crystal, space group, case, theory, remark, result, experiment
LiMnF3, P6322, -, r²SCAN, -, maximum site-projected spin moment 4.620 μ_B, -
C14 Laves phase TiFe2, P6_3/mmc, +3% uniaxial strain along [11-20], MACE-MPA-0 (machine-learned potential), -, atomic volume 13.1 A^3/atom, unstrained TiFe2 (P63/mmc): volume 12.89 Å³/atom (diffraction)
GeSi2N4, R3m, +1.2% uniaxial strain along [1-100], GGA-PBE, -, strain averaged over the two transverse directions -0.206 %, -
TiS2, -, sheet, GGA-PBEsol, without LO-TO splitting, highest-frequency Γ mode without LO–TO splitting 387 cm⁻¹, -
NbReS4, P-6m2, -, r²SCAN+rVV10, -, magnetic moment 0.06 μB per atom, -
PdAl, R-3m, -, SCAN, -, DOS within ~0.2 eV of E_F 0.257 states/eV per atom; average Fermi velocity 10.16 10⁵ m/s, -
InGaN2, P-4m2, -, GGA-PBEsol, -, elastic Debye temperature θ_D 468.5 K, -
4H-SiC, P63mc, -, HSE, -, computed lowest direct bandgap 4.404 eV, "SiC (cubic, F-43m): smallest direct gap 6.0 eV (300 K)"
SnFe2F6, P4_2/mnm, -, PBE+U, -, a-axis lattice constant 5.081 Å; unit-cell edge length c 10.35 Å, -
GeS, -, "2D sheet, on the lattice of GeSe", HSE, -, electron affinity 3.31 eV, -
Mg5S4Se, Cm, -, MACE-MPA-0 (machine-learned potential), -, atomic volume 24.0 A^3/atom, -
BiAlO3, R32, -, GGA-PBEsol, -, formation energy per atom -1.98 eV per atom, -
TiWCo4, F-43m, -, SCAN, -, DOS within ~0.2 eV of E_F 0.790 states/eV per atom; spin polarisation of the electronic states near the Fermi level 9.47 %; maximum site-projected spin moment 1.487 μ_B, -
NaTaO3, R3c, -, BLYP, -, atomic volume 12.5 A^3/atom, NaTaO3 (Pnma): volume 12.54 Å³/atom (diffraction)
Sc3In2N5, I4/mmm, -, GGA-PBEsol, -, atomic volume 11.7 A^3/atom, -
TlBiSeTe, R3m, -1% biaxial strain in the (0001) plane, PET-MAD-S 1.6 (machine-learned potential), -, atomic volume 32.8 A^3/atom, -
Na2H2OSe, Pm, -, SevenNet-l3i5 (machine-learned potential), -, formation energy per atom -0.88 eV per atom, -
LiLaNb2O7, I-4m2, -, PET-OMat-S (machine-learned potential), -, atomic volume 14.1 A^3/atom, -
TiSiC2, R3m, -, GGA-PBEsol, -, elastic stiffness constant C13 102.2 GPa; elastic stiffness constant C33 372.2 GPa; elastic stiffness constant C44 23.70 GPa; Poisson's ratio ν_H in the Hill approximation 0.348, -
PbSO4, Pmn2_1, -, HSE03, -, computed energy gap 5.27 eV, -
Mo4SSe5Te2, P3m1, +1.6% biaxial strain in the (0001) plane, PBE+D3(BJ), doubtful: the gap is so narrow that the bands may be inverted, hole conductivity effective mass (directional harmonic mean) 0.827 m_e, -
Cr7MoN8, Cm, -, LDA, doubtful: it includes the strain energy of another functional's geometry, formation energy per atom -1.12 eV per atom, -
BiNbTe4, Imma, -, r²SCAN, -, largest Te–ligand distance in the first coordination shell 3.385 Å, -
In4PSb3, P3m1, on the lattice of In4AsSb3, PBE+D3(BJ), -, computed energy gap 0.00 eV, -